Calculated properties

PBEsol gives SnRbCsF6 [P312] a volume per atom of 23.3 A^3/atom.
optB88-vdW+U gives CdNi2Br6 [P-31m] a volume per atom of 26.0 A^3/atom.
PET-OMat-S (machine-learned potential) predicts that WV2CrN4 [P-6m2] (uniaxially strained by +3% along [0001]) has a volume per atom of 9.1 A^3/atom.
rVV10 gives C28H16N2 [C2/c] (at 6 GPa) (remark: doubtful: the cell isn't fully relaxed) a volume per atom of 8.1 A^3/atom. In experiments on C28H16N2 (C2/c) at ambient pressure, the volume is 10.38 Å³/atom (190 K, diffraction).
r2SCAN predicts that Mo2As3 [C2/m] has a volume per atom of 17.4 A^3/atom.
r2SCAN+rVV10+SOC gives Ni2La3S6 [I4/mmm] (ε_biax = +1.2% in the (001) plane) a volume per atom of 22.0 A^3/atom.
PET-OMat-S (machine-learned potential) predicts that Ru3Cr [Pm-3m] has a volume per atom of 13.4 A^3/atom.
PET-OMat-S (machine-learned potential) gives CsO2Cl [Cmcm] (ε_biax = +3% in the (100) plane) a volume per atom of 25.8 A^3/atom.
r2SCAN predicts that Sn4AuNi [P4/mmm] has a volume per atom of 22.7 A^3/atom.
PBEsol predicts that V2HfC2 [R-3m] (uniaxially strained by -1.5% along [11-20]) has a volume per atom of 11.3 A^3/atom.
r2SCAN predicts that Cs4BeAsP [R3m] has a volume per atom of 42.2 A^3/atom.
r2SCAN+D3(BJ) predicts that Bi2Se3 [C2/m] (at 2 GPa) has a volume per atom of 26.9 A^3/atom. When Bi2Se3 (R-3m) at ambient pressure is measured, the volume is 28.38 Å³/atom (diffraction).
r2SCAN gives InPd2Hf [P4/mmm] (ε_biax = -0.8% in the (001) plane) a volume per atom of 18.0 A^3/atom.
MACE-MPA-0 (machine-learned potential) predicts that Au5NiAs [P4/mmm] has a volume per atom of 18.3 A^3/atom.
PET-OMAD-S (machine-learned potential) predicts that Ta2Co3NiSi6 [R3m] (at 12 GPa) has a volume per atom of 12.9 A^3/atom.
HSE06 predicts that V3Mg2O8 [C2/m] (ε_biax = +1.5% in the (001) plane) has a volume per atom of 10.4 A^3/atom.